DFT results

At the WC level, rhombohedral Cr2Se3 (-1.2% biaxial strain parallel to (0001)) shows a maximum spin magnetic moment on a single atom of 3.335 Bohr magnetons. As measured, unstrained Cr2Se3 (R-3) has an ordered moment of 2.6 μB (for Cr, 6.5 K, quoted from the magnetic structure study of Adachi et al.).
At the r2SCAN level, InTe (space group Fm-3m) shows a density of states N(E) averaged over approximately E_F ± 0.2 eV of 0.473 states/eV per atom and a mean Fermi velocity ⟨v_F⟩ of 9.563 10⁵ m/s.
At the PBEsol level, ordered Nb0.5Ta0.5Si0.5Ge0.5 (space group Pmm2) (at 10 GPa) shows a density of states N(E) averaged over approximately E_F ± 0.2 eV of 0.355 states/eV per atom.
According to PBE, TiIrSi (space group Pnma) has an atomic volume of 14.7 A^3/atom.
At the PET-OMat-S (machine-learned potential) level, Sc2InAl2N5 (space group C2/m) shows a modulus of rigidity (Hill average) of 120.8 GPa, a Young's modulus E in the Hill approximation of 302.6 GPa, a largest normal-mode wavenumber at the simulation cell's Brillouin-zone center of 688.0 cm^-1, a ΔE relative to the Imm2 ordered structure (37% unlike pairs) of 0.228 meV/atom, a Poisson's ratio (Voigt–Reuss–Hill average) of 0.252 and a longitudinal sound speed in the polycrystalline material of 8.420 km s⁻¹.
At the PBE level, L12 Pt3Sn (space group Pm-3m) shows a C44 of 67.88 GPa, a direction-averaged Drude plasma frequency of 2.231 eV, a direction-averaged ρλ of 32.33 10⁻¹⁶ Ω m², a Poisson's ratio (Voigt–Reuss–Hill average) of 0.363, a longitudinal sound speed in the polycrystalline material of 4.001 km s⁻¹ and a polycrystalline shear wave velocity of 1.853 km s⁻¹.
At the PBE+U level, Ba2CoAlO5 (space group Imma) shows an atomic volume of 14.0 A^3/atom.
According to PET-OMat-S (machine-learned potential), Zr4Al2CN (space group P-3m1) (-4.5% strain applied along the [11-20] axis) has an atomic volume of 16.6 A^3/atom.
According to SevenNet-l3i5 (machine-learned potential), In5Sc3N8 (space group P-4) has a wavenumber of the lowest-lying optical phonon at the Brillouin zone centre (negative if imaginary) of 88.78 cm^-1.
According to PW91, CuAu-ordered GaAs0.5P0.5 (-4.5% biaxial strain parallel to (001)) has an atomic volume of 21.0 A^3/atom.
At the PBE level, ordered InSb0.8As0.2 (space group Imm2) shows an atomic volume of 35.1 A^3/atom.
At the MACE-MPA-0 (machine-learned potential) level, LiCoF4 (space group P2_1/c) (+2% strain applied along the [100] axis) (remark: not the ground state) shows a strain energy E_s of 0.687 meV/atom and an axial stress under uniaxial loading (tensile positive) of 0.881 GPa.
According to PET-OMat-S (machine-learned potential), Mo3CrN4 (space group P-3m1) has an atomic volume of 9.7 A^3/atom.
At the SevenNet-l3i5 (machine-learned potential) level, SrCd2F6 (space group P-3m1) (remark: without LO-TO splitting) shows a highest phonon wavenumber at q = 0 (without LO–TO splitting) of 343 cm^-1.
According to r2SCAN, Ag2Nb3S6Te (space group Amm2) (-3% biaxial strain parallel to (001)) has a density of states N(E) averaged over approximately E_F ± 0.4 eV of 0.348 states/eV per atom, a strain energy E_s of 24.89 meV/atom and a mean in-plane stress σ_∥ (positive = tensile) of -7.016 GPa.
At the PET-OMat-S (machine-learned potential) level, a two-dimensional (2D) nanosheet of SnSeTe shows a mean 2D Young's modulus of 29.28 N/m.
According to PBEsol, Sn2CO6 (space group C2) has a crystallographic density D_x of 5.410 g/cc, a nearest-neighbor distance averaged over all atoms of 1.635 Å, a unit cell dimension a of 7.683 Å, a length of lattice vector b of 4.587 Å, a c of 6.052 Å and a lattice parameter β (conventional cell) of 96.13 °.
According to MACE-MPA-0 (machine-learned potential), Pb2TiNbO6 (space group P4/mmm) has an atomic volume of 13.3 A^3/atom.
According to LAK, Y2PtSnO6 (space group R-3) has a density of states N(E) averaged over approximately E_F ± 0.2 eV of 0.571 states/eV per atom.
At the PBE level, Au4VO4 (space group I-42m) (remark: doubtful: it includes the strain energy of another functional's geometry) shows a heat of formation of -0.71 eV per atom.
According to PBE, Fe3Li3Se4 (space group Cm) (cell parameters taken from Fe3Cu3Se4) has a density of states N(E) averaged over approximately E_F ± 0.2 eV of 0.743 states/eV per atom, a spin polarization near the Fermi level of -27.66 % and a maximum spin magnetic moment on a single atom of 2.515 Bohr magnetons.
At the PET-OMat-S (machine-learned potential) level, ordered Sc0.5Al0.25In0.25N (space group C2) shows a largest normal-mode wavenumber at the simulation cell's Brillouin-zone center of 655.2 cm^-1 and an energy relative to the ordered Pmm2 structure of -11.21 meV/atom.
According to r2SCAN, ScPb2NbO6 (space group Pmm2) (+1.6% strain along the [010] axis, no transverse cell relaxation) has a nearest-neighbor distance averaged over all atoms of 2.045 Å and a longest Nb–neighbour distance in the first coordination sphere of 2.034 Å.
At the LDA level, a two-dimensional (2D) nanosheet of CrTe2 (uniaxial strain ε_xx = +0.8%, x ∥ shortest lattice vector) shows a density of states N(E) averaged over approximately E_F ± 0.2 eV of 0.632 states/eV per atom, a spin polarization near the Fermi level of 71.63 %, a maximum spin magnetic moment on a single atom of 2.955 Bohr magnetons, a strain energy E_s of 0.350 meV/atom and a uniaxial stress as force per unit width (positive for tension) of 0.370 N/m.